{"compound": "alpha-Ga2O3", "space_group": "R-3c", "method": "r²SCAN", "gap slope with pressure [meV/GPa]": 47.6, "calculated gap slope with log volume [eV]": -11.1, "calculated least direct gap slope with log volume [eV]": -11.8, "hydrostatic bulk modulus [GPa]": 234, "experimental value": "bulk modulus = 220 GPa (powder, synchrotron X-ray diffraction in a diamond-anvil cell)"}
{"compound": "LaZn11Ge", "space_group": "C2/m", "method": "r²SCAN", "field gradient Vzz (La) [×10²¹ V/m²]": 4.20, "field gradient's asymmetry (La)": 0.33, "quadrupole coupling size (La) [MHz]": 20.9, "highest NQR line (La) [MHz]": 4.43, "field gradient Vzz (Ge) [×10²¹ V/m²]": -6.31, "field gradient's asymmetry (Ge)": 0.21}
{"compound": "VPd9Ga2", "space_group": "P4/mmm, tetragonal", "method": "r²SCAN", "states at the Fermi level [per eV per atom]": 0.70}
{"compound": "K4MnSc3Te8", "space_group": "R-3m, rhombohedral", "method": "r²SCAN+rVV10", "net magnetic moment [μB per atom]": 0.25}
{"compound": "Cu6Au5Si", "space_group": "Immm, orthorhombic", "method": "r²SCAN", "interband ε2 (0.5 eV)": 151, "interband ε2 (0.75 eV)": 66, "interband ε2 (1 eV)": 36, "interband ε2 (1.25 eV)": 22, "interband ε2 (1.5 eV)": 14, "interband ε2 (2 eV)": 8.9}
{"compound": "NO3Br", "space_group": "P212121, orthorhombic", "method": "r²SCAN+rVV10", "volume [Å³ per atom]": 15.2}
{"compound": "Ni3Sn2V(PO4)6", "space_group": "R3, rhombohedral", "method": "r²SCAN+U", "formation energy [eV per atom]": -2.13}
{"compound": "SrLa2Zn9", "space_group": "R-3m", "method": "r²SCAN", "absorption of a small sphere in water (400 to 700 nm) [μm²/μm³]": 17, "absorption of a small sphere in water (700 to 1350 nm) [μm²/μm³]": 4.0}
{"compound": "Zr2Ni3Zn9", "space_group": "C2/c, monoclinic", "method": "r²SCAN", "nearest neighbours (Ni–Zn) [Å]": 2.38, "nearest neighbours (Zr–Zn) [Å]": 2.83}
{"compound": "Y2Pd3PtGe4", "space_group": "P-4m2, tetragonal", "method": "r²SCAN", "calculated band gap with spin-orbit coupling [eV]": 0.00}
{"compound": "NaPbPdF6", "space_group": "P42nm", "method": "r²SCAN", "magnetisation [T]": 0.082}
{"compound": "La2Pd3AgZn4", "space_group": "P-4m2, tetragonal", "method": "r²SCAN", "resistivity times mean free path along worst axis [×10⁻¹⁶ Ω m²]": 21.5}